Simulation summary

We ran PBEsol on ZnZrO₃ (R3̄, No. 148) (remark: without LO-TO splitting) and found that its highest phonon wavenumber at q = 0 (without LO–TO splitting) is 643 cm^-1.

When Zn₄SnTe₅ (R3̄m, No. 166) is calculated with PBEsol (remark: without LO-TO splitting), the highest phonon wavenumber at q = 0 (without LO–TO splitting) is 158 cm^-1.

We ran PBEsol on CdInGaSe2Te2 (C2) (+2.4% uniaxial strain along [001], other dimensions held) (remark: without LO-TO splitting) and found that its highest phonon wavenumber at q = 0 (without LO–TO splitting) is 233 cm^-1.

We ran GFN1-xTB (tight binding) on In5AlP4As2 (P3m1) (remark: without LO-TO splitting) and found that its highest phonon wavenumber at q = 0 (without LO–TO splitting) is 408 cm^-1.

When NbZrAg (I4mm, No. 107) is calculated with PBEsol (remark: without LO-TO splitting), the highest phonon wavenumber at q = 0 (without LO–TO splitting) is 198 cm^-1.

When wurtzite InN (P6₃mc, No. 186) (+1.5% shear strain between [1-100] and [0001]) is calculated with LDA (remark: without LO-TO splitting), the highest phonon wavenumber at q = 0 (without LO–TO splitting) is 579 cm^-1. As measured, InN (F-43m) has a highest zone-centre phonon of 457 cm⁻¹ (film, Raman scattering).

We ran r²SCAN on Cd2SnSiN4 (I-4) (on the lattice of Zn2SnSiN4) (remark: without LO-TO splitting) and found that its highest phonon wavenumber at q = 0 (without LO–TO splitting) is 964 cm^-1.

When Cs2Cd2SSe2 (C2/m) (-2% biaxial strain in the (100) plane) is calculated with HSE06 (remark: without LO-TO splitting), the highest phonon wavenumber at q = 0 (without LO–TO splitting) is 329 cm^-1.

We ran PET-OMat-S (machine-learned potential) on CoW (Pm-3m) (remark: not the ground state; without LO-TO splitting) and found that its highest phonon wavenumber at q = 0 (without LO–TO splitting) is 84 cm^-1.

When L12 CrPt₃ (+2.25% biaxial strain in the (110) plane) is calculated with PBEsol (remark: without LO-TO splitting), the highest phonon wavenumber at q = 0 (without LO–TO splitting) is 206 cm^-1.

When Sr₂Bi₂O₇ (Imma, No. 74) (-2.4% uniaxial strain along [001]) is calculated with HSE06 (remark: without LO-TO splitting), the highest phonon wavenumber at q = 0 (without LO–TO splitting) is 713 cm^-1.

We ran PBEsol on TiGe (P4/mmm, No. 123) (remark: without LO-TO splitting) and found that its highest phonon wavenumber at q = 0 (without LO–TO splitting) is 284 cm^-1.

When BeHgGeS₄ (I4̄, No. 82) is calculated with HSE06 (remark: without LO-TO splitting), the highest phonon wavenumber at q = 0 (without LO–TO splitting) is 545 cm^-1.

We ran r²SCAN on NbCo₂Cu (Fm3̄m, No. 225) (+1.5% biaxial strain in the (001) plane, other dimensions held) (remark: without LO-TO splitting) and found that its highest phonon wavenumber at q = 0 (without LO–TO splitting) is 237 cm^-1.

When MgMnSe2 (Cm) is calculated with r²SCAN (remark: not the ground state; without LO-TO splitting), the highest phonon wavenumber at q = 0 (without LO–TO splitting) is 294 cm^-1.

We ran optB88-vdW on GeIBr2 (C2/m) (at 4 GPa) (remark: without LO-TO splitting) and found that its highest phonon wavenumber at q = 0 (without LO–TO splitting) is 308 cm^-1.